{"formula": "ordered Ga0.75Al0.25As", "sg": "Amm2", "case": "at 4 GPa", "xc": "DFT (PBE)", "remark": "without LO-TO splitting", "highest optical phonon frequency at Γ [cm-1]": 374}
{"formula": "GePb4", "sg": "R-3m", "xc": "PBE+SOC", "mean density of states in a window of roughly ±0.2 eV centred on E_F [states/eV per atom]": 0.195}
{"formula": "Cs2ScAgCl6", "sg": "P4/mmm", "xc": "PET-OMat-S (machine-learned potential)", "remark": "without LO-TO splitting", "highest optical phonon frequency at Γ [cm-1]": 291}
{"formula": "LiPtAl2", "sg": "Fm-3m", "xc": "PET-OMAD-S (machine-learned potential)", "remark": "without LO-TO splitting", "highest optical phonon frequency at Γ [cm-1]": 418}
{"formula": "Cs2SnPbCl3Br3", "sg": "Pm", "xc": "PBE+D3(BJ)", "electron effective mass m* [m0]": 0.20}
{"formula": "InAlO3", "sg": "R3", "case": "on the lattice of ScAlO3", "xc": "DFT (PBEsol)", "nearest-neighbor distance averaged over all atoms [Å]": 1.923, "mean bond length between the In site and its 6 nearest neighbours [Å]": 2.180}
{"formula": "AgCu6In5", "sg": "P3m1", "case": "at 2 GPa", "xc": "r2SCAN meta-GGA", "volume change [%]": -2.532}
{"formula": "ordered ZnS0.6Se0.4", "sg": "R3m", "case": "-1.5% biaxial strain in the (10-10) plane", "xc": "MACE-MPA-0 (machine-learned potential)", "volume [Å^3/atom]": 21.3}
{"formula": "calcium magnesium metasilicate diopside", "experiment": "volume 10.98 Å³/atom (diffraction)", "xc": "DFT (PBEsol)", "volume [Å^3/atom]": 11.0}
{"formula": "Ag", "sg": "Fm-3m", "experiment": "bulk modulus 101 GPa (fcc, 298 K)", "xc": "r2SCAN meta-GGA", "compression modulus [GPa]": 104}
{"formula": "MgB2ZrO6", "sg": "R-3", "xc": "MACE-MPA-0 (machine-learned potential)", "G_VRH [GPa]": 72.46, "VRH-averaged elastic modulus E [GPa]": 183.6, "elastic stiffness c11 [GPa]": 288.6, "elastic stiffness c12 [GPa]": 95.25, "elastic stiffness c13 [GPa]": 70.52, "elastic stiffness c33 [GPa]": 173.2}
{"formula": "pyrochlore indium germanate", "experiment": "In2Ge2O7 (C2/m): band gap 4.43 eV", "xc": "HSE06@PBE", "theoretical minimum vertical band gap [eV]": 3.131}